## NbMoNi3Al3 [Pmm2]
MACE-MPA-0 (machine-learned potential) results
energy of formation: -0.20 eV/atom

## monoclinic I2Br [C2], +1% uniaxial strain along [100]
HSE06+D3 results
remark: doubtful: it relaxed to a cell whose proportions differ from the given one's by over 8%
theoretical smallest direct gap: 2.557 eV
hole mass (harmonic mean over directions): 1.510 m_e
energy relative to the unstrained cell: -0.018 meV/atom
uniaxial stress, positive in tension: 0.019 GPa

## CaOsF6 [R-3m]
HSE06 results
energy of formation: -2.56 eV/atom

## monoclinic MgBeZn4S6 [Cm], -1% uniaxial strain along [100]
HSE06 results
theoretical band gap: 3.84 eV

## rhombohedral PuO [R-3m], +2.4% uniaxial strain along [1-100]
TM results
remark: doubtful
density of states within about 0.4 eV of the Fermi level: 1.136 states/eV per atom

## rhombohedral SnGe4Se2Te3 [R3m]
PET-MAD-S 1.6 (machine-learned potential) results
remark: doubtful: it relaxed to a cell whose proportions differ from the given one's by over 8%
bulk modulus: 29 GPa

## orthorhombic PbH3BrClF [Pnma]
HSE06+D3(BJ) results
mean electron mass: 1.46 m_e

## tetragonal Co2AgCu [P4mm]
r2SCAN results
volume: 12.7 Å³/atom

## Mg2Cd3S3Se2 [Imm2], -1% uniaxial strain along [001]
PBEsol0 results
theoretical smallest direct gap: 2.925 eV

## B2PAs [R3m], -2.4% biaxial strain in the (10-10) plane
PBEsol results
hole mass (harmonic mean over directions): 0.251 m_e
energy relative to the unstrained cell: 18.82 meV/atom
mean in-plane stress, positive in tension: -10.30 GPa

## orthorhombic PbSiCSn [Pmm2]
PBEsol results
reflectance at 589 nm: 62.42 %
refractive index at 589 nm: 3.466
extinction coefficient at 589 nm: 4.117
refractive index at 193 nm: 1.209
extinction coefficient at 193 nm: 1.954

## MnGa2SbO8 [Cmmm]
LDA results
net moment: 0.17 μB/atom

## trigonal LaScGeN2O2 [P3m1]
HSE06 results
energy of formation: -1.71 eV/atom

## rhombohedral Pd3Ni3Ag2AuSn6 [R3], -2% biaxial strain in the (10-10) plane
HSE06 results
theoretical band gap: 0.00 eV

## trigonal NaMgBiI6 [P312]
PBEsol results
density: 4.869 g/cm³
mean distance to the nearest neighbour: 2.959 Å
lattice constant a: 7.545 Å
lattice constant c: 7.041 Å
mean distance from the Na site to its 6 nearest neighbours: 3.224 Å

## triclinic Mg3ZnPb2S4Se2 [P1], +1.5% biaxial strain in the (001) plane, other dimensions held
mBJ results
theoretical band gap: 2.64 eV

## rhombohedral TiPt2S3Se3 [R3], on the lattice of TiSn2S3Se3
r²SCAN+rVV10 results
theoretical band gap: 1.07 eV

## Al4SiC4 [P63mc], at 1.5 GPa
PET-OMAD-S+D3(BJ) (machine-learned potential) results
volume: 10.9 Å³/atom
experiment: Al4SiC4 (P63mc) at ambient pressure: volume 11.20 Å³/atom (298 K, diffraction)

## trigonal Co3AgCu2 [P3m1]
EAM (force field) results
lowest optical phonon at the zone centre (negative if imaginary): 49.19 cm⁻¹

## CdPtSi [Pnma]
MACE-MPA-0 (machine-learned potential) results
remark: doubtful: it relaxed to a cell whose proportions differ from the given one's by over 8%; without LO-TO splitting
top optical phonon: 291 cm-1

## Zn4N2Se [Cmcm]
r2SCAN results
density: 6.691 g/cm³
mean distance to the nearest neighbour: 2.143 Å
lattice constant a: 3.294 Å
lattice constant b: 10.79 Å
lattice constant c: 10.29 Å
mean distance from the Zn site to its first shell of neighbours: 2.152 Å

## tetragonal NbMn3Pd12 [P4/mmm]
SevenNet-0 (machine-learned potential) results
remark: without LO-TO splitting
top optical phonon: 168 cm-1

## monoclinic Au2Al2GeO6 [C2/m]
SOGGA11-X results
theoretical smallest direct gap: 3.848 eV

## monoclinic BiO2 (bismuth tetroxide) [C2/c]
PBEsol results
volume: 14.1 Å³/atom
experiment: volume 13.98 Å³/atom (diffraction)

## paramontroseite vanadium dioxide, -2.4% biaxial strain in the (010) plane, other dimensions held
HSE06 results
net moment: 0.33 μB/atom

## Zr3W2 [I4/mmm], -0.8% uniaxial strain along [001]
MACE-MPA-0 (machine-learned potential) results
volume: 19.9 Å³/atom

## rhombohedral LiScHf2O6 [R3]
HSE06 results
mean electron mass: 1.52 m_e

## orthorhombic Ba2Cr4As4N [Pmmm], spins ferromagnetic
PBEsol results
energy of formation: -0.56 eV/atom

## hexagonal Ru9Al [P-6m2], -1% biaxial strain in the (11-20) plane
PET-OMat-S (machine-learned potential) results
energy relative to the unstrained cell: 4.985 meV/atom
mean in-plane stress, positive in tension: -5.845 GPa

## rhombohedral VWTa2C4 [R-3m]
MACE-MPA-0 (machine-learned potential) results
shear modulus (Hill average): 166.3 GPa
Young's modulus (Hill average): 430.3 GPa
elastic constant C11: 557.5 GPa
elastic constant C12: 207.5 GPa
elastic constant C13: 270.2 GPa
elastic constant C33: 515.7 GPa

## 2H-tungsten telluride
HSE06 results
theoretical band gap: 1.26 eV
experiment: WTe2 (1T', 6-layer polytype): band gap 0.06 eV (quantum spin Hall monolayer on bilayer graphene/6H-SiC, ARPES)

## rhombohedral TaTe2 (tantalum ditelluride) [R-3m]
BEEF-vdW results
density of states within about 0.2 eV of the Fermi level: 0.650 states/eV per atom